First-principles data

Crystal	Symmetry	Case	Theory	Remark	Energy of formation [eV per atom]	measured
NiPtCo$_2$	Pmmm	-	PET-OMat-S (machine-learned potential)	-	0.0	-
CoMnB$_2$	P2$_1$/m	-	PBEsol	-	-0.5	-
antiperovskite Y3TlC	Pm-3m	-	SCAN	-	-0.7	-
Ti$_2$NbSr$_3$O$_9$	P4/mmm	-	MACE-MPA-0 (machine-learned potential)	-	-3.2	-
NbTi$_4$N$_5$	R-3m	-	revPBE	doubtful: it includes the strain energy of another functional's geometry	-1.6	-
ordered Mg$_{0.25}$Zn$_{0.75}$S	Cm	-	PBE	-	-0.9	-
Al$_4$Bi$_3$GaO$_{12}$	R3	-	LDA	doubtful: it includes the strain energy of another functional's geometry	-2.6	-
Y$_3$CH$_5$	P-62m	-	PBEsol	-	-0.3	-
NiCoRuSi$_6$	P3m1	-	PBE	doubtful: it includes the strain energy of another functional's geometry	-0.4	-
Al$_3$Ga$_2$BN$_6$	Cm	-	SevenNet-0 (machine-learned potential)	-	-1.0	-
Zn$_6$Cd$_2$S$_7$Se	Cm	-	PET-OMAD-S (machine-learned potential)	-	-0.7	-
AuBS$_2$	I-42d	-	PBE+D3(BJ)	doubtful: it includes the strain energy of another functional's geometry	-0.2	-
AuAgCs$_2$I$_3$Cl$_3$	Amm2	Amm2 order with 67% unlike pairs	PBE	-	-1.0	-
ordered Cd$_{0.25}$Mg$_{0.75}$Te	Cm	-	LDA	doubtful: it includes the strain energy of another functional's geometry	-0.7	-
YCuF2Cl2	P4mm	-	PBE+D3(BJ)	doubtful	-2.3	-
rubidium cadmium bromide	P6$_3$/mmc	-	rSCAN	-	-1.5	RbCdBr3 (Pnma): formation enthalpy = -727 kJ/mol (by solution calorimetry)
Co$_{20}$W$_3$B$_6$	Fm-3m	-	PBE	-	-0.2	-
GaAuS$_2$	P4/nmm	-	PBE	doubtful: it includes the strain energy of another functional's geometry	-0.2	-
CrAgAs$_2$O$_7$	C2	-	PBE+U	-	-1.6	-
CaBaF$_2$Br$_2$	R3m	-	LAK	doubtful: it includes the strain energy of another functional's geometry	-3.3	-
NaLiTa2O6	R3	-	PBEsol	-	-2.7	-
TiNb3CN3	P4/mmm	-	PET-OMat-S (machine-learned potential)	-	-1.0	-
tetragonal tungsten disilicide	-	-	r2SCAN	-	-0.3	formation enthalpy = -22.2 kcal/mol (298 K)
TaSi$_2$C$_2$Sn	Imm2	-	MACE-MPA-0 (machine-learned potential)	-	0.3	-